## In<sub>2</sub>ScGaAl<sub>2</sub>N<sub>6</sub> (#8)
PET-OMat-S+D3(BJ) (machine-learned potential) results
mean atomic volume: 12.9 Å³ per atom

## MoAlSi (P3212), In substituting for Al, 1 in 9
MS2 results
remark: doubtful: it includes the strain energy of another functional's geometry
substitutional energy: 1.60 eV

## NbFeCoSi (#216), (110) surface, 6.2 Å thick film
DFT-LDA results
magnetization M: 0.00 μB per atom

## Al<sub>2</sub>CTe (#160), (11-20) surface, 5.4 Å thick film
HSEsol results
conduction band minimum below the vacuum level: 4.03 eV

## TeO<sub>3</sub> (#62), (100) surface, 5.3 Å thick film
RPBE results
remark: doubtful: it includes the strain energy of another functional's geometry
E<sub>surf</sub>: 0.86 J m-2

## In<sub>2</sub>O<sub>3</sub> (#12), (100) surface, 11.6 Å thick film
DFT (PBEsol) results
E<sub>surf</sub>: 0.88 J m-2

## Na6ZnSn2 (C2/m), (010) surface, 10.9 Å film
DFT (PBEsol) results
electron work function: 3.23 eV

## CsCl-type RuAl
DFT (PBEsol) results
cell length a: 2.976 angstrom
crystallographic density D<sub>x</sub>: 8.066 g cm⁻³
mean distance to the closest neighbouring atom: 2.577 angstrom
average distance between Al and its 8 nearest neighbours: 2.577 angstrom
measured: a = 2.992 Å (quoted from Fleischer et al.), density 7.87 g/cm³ (CsCl type (B2), theoretical density)

## MgSiO<sub>3</sub> (#12), (100) surface, 15.6 Å thick film
HSE06@PBE results
conduction band minimum below the vacuum level: 3.02 eV

## 4H-ZnS, (11-20) surface, 5.7 Å thick film
HSE06@PBE results
computed VBM–CBM gap: 3.88 eV
measured: bulk ZnS (4H, P63mc): band gap 3.85 eV

## WMoSe<sub>4</sub> (#12), free-standing 2D crystal, 2-layer
HSE06@PBE results
computed VBM–CBM gap: 1.68 eV
measured: Mo0.5W0.5Se2 (monolayer, P63/mmc): optical gap 1.57 eV (monolayer, 300 K, photoluminescence)

## Sc<sub>2</sub>InAl<sub>2</sub>N<sub>5</sub> (#12), (100) surface, 8.8 Å thick film
SevenNet-l3i5 (machine-learned potential) results
E<sub>surf</sub>: 2.09 J m-2

## CuPt-ordered InGaAs<sub>2</sub>
PET-OMat-S (machine-learned potential) results
mean atomic volume: 26.8 Å³ per atom

## defect chalcopyrite ZnAl<sub>2</sub>Se<sub>4</sub>, Al-site Ge (Ge<sub>Al</sub>) (site 1 of 2), sublattice concentration 1/10
DFT (PBE) results
net spin magnetisation per cell: 0.998 μ_B
largest local magnetic moment (spin contribution): 0.151 μ_B

## WMo<sub>3</sub>S<sub>8</sub> (#187)
DFT (PBE) results
computed maximum bandgap in the neighbourhood of the Fermi energy: 0.762 eV
computed HOMO-LUMO gap: 0.762 eV

## WZrSe4, sheet
AM05 results
electron work function: 5.44 eV

## HfTiCSi (#26), (010) surface, 9.6 Å thick film
DFT (PBE) results
E<sub>surf</sub>: 1.90 J m-2

## beta-Ge3N4 (P63/m), (0001) surface, 7.7 Å film
DFT (PBEsol) results
ionisation energy: 5.98 eV

## TlBiTe2, (11-20) film, about 11 Å thick, with Lu for the outermost Bi
DFT (PBEsol) results
conduction band minimum below the vacuum level: 4.04 eV

## L10 FePt, (110) surface, 5.7 Å thick film
DFT (PBEsol) results
E<sub>surf</sub>: 2.56 J m-2

## PaSO (#216), S-site P (P<sub>S</sub>), sublattice concentration 1/8
PET-OMat-S (machine-learned potential) results
substitutional energy: 1.16 eV

## RuIrSi<sub>2</sub>, (110)-cut slab, around 15 Å in thickness
rev-vdW-DF2 results
electron work function: 5.03 eV

## CsHgF<sub>3</sub> (#123), neutral interstitial H (H<sub>i</sub>), +2% biaxial strain in the (001) plane, 30-atom supercell
r2SCAN meta-GGA results
net spin magnetisation per cell: 1 μ_B
largest local magnetic moment (spin contribution): 0.711 μ_B

## RuNiPtAl<sub>3</sub> (#12)
PET-OMat-S (machine-learned potential) results
mean atomic volume: 13.4 Å³ per atom